First-principles data

r2SCAN gives trigonal InAl5NSb5 in P3m1 an average volume per atom of 27.1 Å³/atom.
PBEsol+D3(BJ) predicts that monoclinic MgHg2S3 in Cc (-1.2% [010] uniaxial strain) has an average volume per atom of 23.8 Å³/atom.
AM05 predicts that SrSO in Imm2 has an average volume per atom of 20.9 Å³/atom.
PET-OMAD-S+D3(BJ) (machine-learned potential) gives rhombohedral Rb3NbSe3Te in R3m an average volume per atom of 33.0 Å³/atom.
SCAN+rVV10 predicts that tetragonal In2Au4SbAs in I4/mmm has an average volume per atom of 21.2 Å³/atom.
rev-vdW-DF2 predicts that cubic CH4 in I-43m (remark: doubtful: two programs disagree under rev-vdW-DF2) has an average volume per atom of 9.2 Å³/atom.
r2SCAN+rVV10 gives C6H10S2 in P21/c (+1.5% biaxial strain in the (001) plane) an average volume per atom of 10.6 Å³/atom.
rev-vdW-DF2 predicts that monoclinic Hf2Ta2Se7Te in Pm has an average volume per atom of 23.9 Å³/atom.
HSE06 gives monoclinic Pb4CdTe5 in C2/m an average volume per atom of 33.2 Å³/atom.
r2SCAN predicts that orthorhombic WNbPt2 in Cmmm has an average volume per atom of 15.7 Å³/atom.
MACE-MPA-0 (machine-learned potential) predicts that monoclinic Ge4Sn2S3Se3 in Cm (remark: doubtful: it relaxed to a cell whose proportions differ from the given one's by over 8%) has an average volume per atom of 24.3 Å³/atom.
r2SCAN predicts that trigonal MnIr3Al2 in P-3m1 (at 10 GPa) has an average volume per atom of 13.2 Å³/atom.
In experiments on FeO (R-3m), the volume is 10.04 Å³/atom (12 K, diffraction). PBEsol predicts that hexagonal FeO in P63/mmc (parallel spins) has an average volume per atom of 11.1 Å³/atom.
When TaN (P63/mmc) at ambient pressure is measured, the volume is 9.89 Å³/atom (diffraction). HSE06 gives hexagonal TaN in P63/mmc (at 1.5 GPa) an average volume per atom of 10.6 Å³/atom.
PBEsol predicts that Co3Al2 in R-3m (-0.8% uniaxial strain along [0001]) has an average volume per atom of 12.3 Å³/atom.
rev-vdW-DF2 gives Mo3VS2Se6 in Pm (-2.4% biaxial strain in the (001) plane) an average volume per atom of 18.9 Å³/atom.
vdW-DF-C09 predicts that orthorhombic Mg2Cd3InCu2 in C222 has an average volume per atom of 18.0 Å³/atom.
Stillinger-Weber (force field) gives Cd4S2SeTe in P3m1 an average volume per atom of 27.6 Å³/atom.
MS1 gives tetragonal Ti2TaVN2 in P4mm (under biaxial strain of -1.5% in the (100) plane) an average volume per atom of 11.7 Å³/atom.
PET-OMat-S (machine-learned potential) gives tetragonal W5TiNi2 in P-4m2 an average volume per atom of 14.9 Å³/atom.
optB86b-vdW gives hexagonal MoCo7 in P-6m2 an average volume per atom of 10.9 Å³/atom.
Measurements on unstrained Lu (P63/mmc) find a volume of 29.69 Å³/atom (diffraction). vdW-DF2 predicts that Lu in P63/mmc (+0.75% uniaxial strain along [11-20]) has an average volume per atom of 30.2 Å³/atom.
As measured, unstrained CuAlO2 (P63/mmc) has a volume of 9.99 Å³/atom (diffraction). HSE06 gives 2H delafossite CuAlO2 (+0.8% [11-20] uniaxial strain) an average volume per atom of 10.0 Å³/atom.
HSE06 predicts that tetragonal RhCo2Ir2Al5 in P4/mmm (remark: doubtful) has an average volume per atom of 12.7 Å³/atom.